Calculated properties

With PBEsol, we obtain for a neutral Se vacancy in a sheet of WMoS3Se (36-atom simulation cell) a calculated largest gap near E_F of 1.189 eV and a calculated energy separation between the highest filled and lowest empty states of 1.189 eV.
With BEEF-vdW, we obtain for a Hf dopant on a Ca site in CaFe2Ni3 (P6/mmm) (substituted fraction x = 1/6) a mean density of states in a window of roughly ±0.4 eV centred on E_F of 0.878 states/eV per atom, a spin polarization P close to the Fermi level of -63.68 % and a maximum site-projected spin moment of 2.723 Bohr magnetons.
Calculations on LaZnGa3 (P21/m) with PET-OMat-S (machine-learned potential) (remark: without LO-TO splitting) yield a maximum zone-center phonon frequency (no LO-TO splitting) of 219 1/cm.
Calculations on the (11-20) surface of V4AlC2P (P-6m2) (film thickness 5.9 Å) with r²SCAN yield a mean nearest-neighbour (NN) spacing of 2.087 Å, a slab thickness between the outermost nuclei of 5.231 Å and a minimum interatomic distance of 1.925 Å.
With HSE06, we obtain for TaCo4Ga3 (I4/mmm) a mean density of states in a window of roughly ±0.2 eV centred on E_F of 0.288 states/eV per atom, a spin polarization P close to the Fermi level of -34.10 % and a maximum site-projected spin moment of 1.142 Bohr magnetons.
Calculations on a neutral Si vacancy (site 6 of 6) in Sn2Si6C5Ge3 (Pm) (32-atom supercell, elemental reference states) with r²SCAN yield an E_f of 0.60 eV.
With WC, we obtain for Sc2Pd9Te (P4/mmm) a mean density of states in a window of roughly ±0.4 eV centred on E_F of 0.650 states/eV per atom.
With r²SCAN, we obtain for Ni2AgSn4 (R-3m) a mean density of states in a window of roughly ±0.2 eV centred on E_F of 0.339 states/eV per atom.
Calculations on the (001) surface of rock-salt YSb (Fm-3m) (18.4 Å film) with PBEsol yield a WF of 4.21 eV.
With r²SCAN, we obtain for the (111) surface of Ba2OsH6 (Fm-3m) (18.4 Å film) an E_surf of 0.44 J/m2.
With r²SCAN, we obtain for Cd2Hg2ZnSe2S3 (Cm) a directionally averaged hole effective mass (harmonic mean) of 0.195 m0 and an alloy formation enthalpy from the Cm parent compounds Cd2Hg2ZnS5 and Cd2Hg2ZnSe5 of -1.450 meV/atom.
Calculations on neutral O at an interstitial site in Sc5AlN6 (Pmmm) (48-atom supercell, elemental reference states) with r2SCAN+D3(BJ) yield an E_f of -0.11 eV.
Calculations on a neutral Zn vacancy (10-fold site) in Sc2PdZn5 (P21/m) (32-atom simulation cell) with PBEsol yield a mean density of states in a window of roughly ±0.4 eV centred on E_F of 0.542 states/eV per atom.
Calculations on Ba2SrMnS5O (I4mm) with PBEsol+DMFT yield a highest long-lived on-site d-electron moment in the paramagnetic (PM) phase of 2.890 Bohr magnetons and a largest unscreened (instantaneous) d-shell local moment of 3.170 Bohr magnetons.
With r²SCAN, we obtain for neutral Xe at an interstitial site in BeAl2Te4 (I-4) (35-atom supercell, elemental reference states) an E_f of 5.13 eV.
With HSE06, we obtain for the (100) surface of SrPtCuAs2 (P4/nmm) (film thickness 6.5 Å) a mean density of states in a window of roughly ±0.2 eV centred on E_F of 0.403 states/eV per atom.
With optB88-vdW, we obtain for the (010) surface of SrScCuTe3 (P21/m) (film thickness 4.2 Å) (remark: doubtful: it includes the strain energy of another functional's geometry) an E_surf of 0.54 J/m2.
With optB88-vdW, we obtain for TaVSi2AsP (P4mm) a mean density of states in a window of roughly ±0.4 eV centred on E_F of 0.267 states/eV per atom.
With HSE06+D3(BJ), we obtain for a Re dopant on a Ta site (site 3 of 3) in 4Ha-tantalum diselenide (substituted fraction x = 1/12) an energy of substitution of 0.91 eV.
With r²SCAN, we obtain for a Se dopant on a Te site in Rb2Cu2HfTe4 (C222) (substituted fraction x = 1/16) an energy of substitution of -0.55 eV.
With PBEsol, we obtain for Fe4CoPt (P2/m) a magnetic moment per atom of 2.17 Bohr magnetons per atom.
With r²SCAN, we obtain for a Ca dopant on a Mo site in WC-type molybdenum monocarbide (substituted fraction x = 1/18) a cell parameter a of 2.937 Å, a unit cell dimension c of 2.827 Å, an average distance from the dopant site to its 6 nearest neighbors of 2.357 Å and a change in average atomic volume of 2.110 %.
Calculations on a S dopant on a Se site (next to 3 Sb) in Sn2Sb2Se5 (P-3m1) (dopant: S, 5%) with r2SCAN+rVV10 yield a cell parameter a of 4.102 Å, a unit cell dimension c of 16.62 Å, an average distance from the dopant site to its 3 nearest neighbors of 2.674 Å and a change in average atomic volume of -0.368 %.
With rev-vdW-DF2, we obtain for selenium (C2/c) an incompressibility of 11 GPa. In experiments on Se (P3221), the bulk modulus is 14.9 GPa (single crystal, high-pressure single-crystal X-ray diffraction).
Calculations on a P dopant on a Se site (site 2 of 5) in Cd7ZnSe5Te3 (Pm) (substituted fraction x = 1/10) with r2SCAN+rVV10 (remark: doubtful: the moment doesn't fit the electron count, so bands are partly filled on this k-mesh) yield a net magnetic moment of the simulation cell (spin only) of 0.517 Bohr magnetons and a maximum site-projected spin moment of 0.153 Bohr magnetons.
Calculations on a neutral Ag antisite on the Ge site in Ca4Ag3Ge (R-3m) (32-atom supercell, elemental reference states) with r²SCAN yield an E_f of 1.09 eV.
Calculations on an As dopant on a W site in monoclinic magnesium tungstate (substituted fraction x = 1/8) with HSE06 (remark: doubtful: two programs disagree under PBEsol) yield an energy of substitution of 6.36 eV.
Calculations on Ag substituting for Mg in MgSc2SnO6 (R3) (1 in 4) with PET-OMat-S (machine-learned potential) yield an energy of substitution of 6.20 eV.
With HSE06, we obtain for the (110) surface of Lu2Zr2O7 (C2/m) (film thickness 10.9 Å) a calculated E_g of 5.00 eV.
With HSE03+SOC, we obtain for the (010) surface of Cs2PbZn2S4 (C2/m) (film thickness 4.0 Å) a calculated lowest direct bandgap of 2.711 eV.
Calculations on Ba2SrCaTe4 (P2/m) with TM yield a formation energy per atom of -1.80 eV/atom.
Calculations on a P dopant on a S site in titanium disulfide (I41/amd) (substituted fraction x = 1/32) with SevenNet-l3i5 (machine-learned potential) yield an energy of substitution of 1.80 eV.